Compound, Space group, Method, Volume per atom [Å³ per atom], measured
tetragonal Mg₂SiSe₄, "I4̄2m, #121", HSEsol, 26.4, -
tetragonal EuMo₂Si₂C, "P4/mmm, #123", r2SCAN, 16.0, -
tetragonal Rb₄Nb₃VO₁₂, "I4mm, #107", r2SCAN+rVV10, 15.4, -
KLa2CuSe6, C2/c, r2SCAN, 28.2, -
tetragonal Ta₃Be₂, "P4/mbm, #127", r2SCAN, 14.1, -
hexagonal RbAgSe, "P6₃/mmc, #194", PBE, 31.0, -
monoclinic cerium orthotantalate, "P2/c, #13", PBE, 13.7, CeTaO4 (P21/c): volume 13.36 Å³/atom (diffraction)
orthorhombic TlLuMg₃S₅, "Pmm2, #25", r2SCAN+rVV10, 20.3, -
ScPt2Si, P63/mmc, r2SCAN, 16.4, -
Cs2HgI4, P21/m, PBE, 54.3, Cs2HgI4 (P21): volume 50.80 Å³/atom (diffraction)
NdPt2B2C, I4/mmm, r2SCAN+rVV10, 13.2, -
La3Ni2O7, Cmcm, r2SCAN, 12.6, volume 12.56 Å³/atom (diffraction)
hexagonal TlInThF₆, "P6̄, #174", HSE06, 17.9, -
rock-salt caesium iodide, -, r2SCAN+U, 59.0, CsI (Pm-3m): volume 47.62 Å³/atom (diffraction)
LiSc4Sn3, P-6c2, PBE, 23.0, -
MoCuSi2, P4/nmm, r2SCAN, 13.3, -
rhombohedral Cs₄P₂O₇, "R3m, #160", r2SCAN, 22.2, -
orthorhombic bismuth vanadium tetraoxide, "Ama2, #40", PBE, 15.9, BiVO4 (Pbcn): volume 13.46 Å³/atom (diffraction)
hexagonal CrB₃S₆, "P6₃/m, #176", r2SCAN, 19.7, -
rhombohedral CsBr₇, "R3̄m, #166", HSEsol, 59.1, -
orthorhombic TiMo, "Cmmm, #65", r2SCAN, 15.9, -
rhombohedral BiSiS₃, "R3̄, #148", r2SCAN+rVV10, 24.3, -
trigonal Li₂SiH₆, "P3̄1m, #162", HSE06, 7.7, -
tetragonal LaBiOS₂, -, HSE06+D3, 21.8, -
K3AuO, Pm-3m, PBE, 30.0, volume 28.78 Å³/atom (diffraction)
orthorhombic Cs₂PtP₂, "Cmcm, #63", PBE, 33.2, -
cubic Sc₂Ni₆B, "Fm3̄m, #225", PBE, 12.1, -
rhombohedral nickelic oxide, "R3̄c, #167", r2SCAN, 9.2, -
CoRhSe4, P2/m, r2SCAN, 18.5, -
BaAlSiH, P3m1, r2SCAN, 21.2, -
rhombohedral Co₃Al₃Cr₂O₁₂, "R3̄, #148", r2SCAN+U, 8.8, -
BaHg2F6, P-6, r2SCAN, 14.2, -